revTPSS predicts that Pd5Ni2Si2Ge2 (space group P3m1) has a calculated band gap of 0.0 eV.
In experiments on unstrained AgAlS2 (chalcopyrite, I-42d), the band gap is 3.13 eV. HSE gives the silver aluminum sulfide AgAlS2 (space group P3m1) (+4.5% shear strain between [1-100] and [0001]) a calculated smallest direct gap of 2.910 eV, a hole mass (harmonic mean over directions) of 0.660 m_e, an energy relative to the unstrained cell of 2.626 meV/atom and a shear stress of 1.016 GPa.
PET-OMAD-S (machine-learned potential) gives Al5N3As2 (space group R3m) a lowest optical phonon at the zone centre (negative if imaginary) of 20.15 cm⁻¹.
r2SCAN+D3(BJ) predicts that BiAsTe3 (space group C2/m) has a bulk modulus of 30 GPa.
In experiments on PbO (P4/nmm), the volume is 19.64 Å³/atom (diffraction). HSE predicts that the lead oxide PbO (space group Pm-3m) has a volume of 16 Å³ per atom.
r2SCAN+D3(BJ) gives LaHgGa (space group P63/mmc) (on the lattice of LaZnGa) a density of states within about 0.2 eV of the Fermi level of 0.635 states/eV per atom.
HSE06+D3(BJ) predicts that the tungsten vanadium tin sulfide WV2SnS8 (space group P2/m) (remark: doubtful: the cell isn't fully relaxed) has a formation energy of -0.8 eV per atom.
r2SCAN+SOC predicts that the chromium tin oxide CrSnO2 (space group P63/mmc) (spins parallel) has a largest spin moment on one atom of 2.908 μB and a largest orbital moment on one atom, in size of 0.026 μB.
rev-vdW-DF2 predicts that HfTiSSe2Te (space group Pm) has a calculated band gap of 0.0 eV.
PET-OMat-S (machine-learned potential) gives Y5P4S (space group Immm) a volume of 22 Å³ per atom.
PET-OMat-S (machine-learned potential) predicts that SrPt3B (space group P4mm) has a bulk modulus of 145 GPa.
In the lab, unstrained BaB2O4 (β, R3c) shows a band gap of 6.2 eV. M11 predicts that BaB2O4 (space group R3c) (+2% uniaxial strain along [0001], other dimensions held) has a calculated band gap of 11.6 eV.
WC predicts that the barium lead oxide Ba3PbO4 (space group Amm2) has a formation energy of -2.2 eV per atom.
AM05 predicts that MgTi3Ru4 intermetallic (space group R-3m) (on the lattice of MgTi3Fe4) has a density of states within about 0.2 eV of the Fermi level of 0.692 states/eV per atom.
HSE06+D3(BJ) gives CdSnO2 (space group Pmm2) a calculated band gap of 1.2 eV.
r2SCAN+rVV10 predicts that PtS2O8 (space group C2/m) has a calculated smallest direct gap of 2.328 eV.
PET-OMat-S (machine-learned potential) predicts that Mn2NiSn3 intermetallic (space group Cmmm) has a volume of 18 Å³ per atom.
PET-MAD-S 1.6 (machine-learned potential) predicts that HfCdMg2 intermetallic (space group P4/mmm) (on the lattice of TiCdMg2) has a shear modulus (Hill average) of 32.32 GPa, a Young's modulus (Hill average) of 85.59 GPa, an elastic constant C11 of 96.84 GPa, an elastic constant C12 of 84.61 GPa, an elastic constant C13 of 65.55 GPa and an elastic constant C33 of 105.4 GPa.
WC predicts that CrCu3 intermetallic (space group Pm-3m) (remark: not the ground state) has a calculated band gap of 0.0 eV.
r²SCAN predicts that Cd4HgS4Te (space group Cm) (+1.6% biaxial strain in the (001) plane) has a volume of 28 Å³ per atom.
WC gives half-Heusler VCoGe (remark: without LO-TO splitting) a highest zone-center phonon of 294 cm⁻¹.
When Ru (P63/mmc) is measured, the volume is 13.57 Å³/atom (diffraction). HSE predicts that fcc Ru has a volume of 13 Å³ per atom.
HSE gives In4NSb3 (space group R3m) (at 4.5 GPa) a volume of 28 Å³ per atom.
HSE gives MgY2O4 (space group Cmce) a formation energy of -3.4 eV per atom.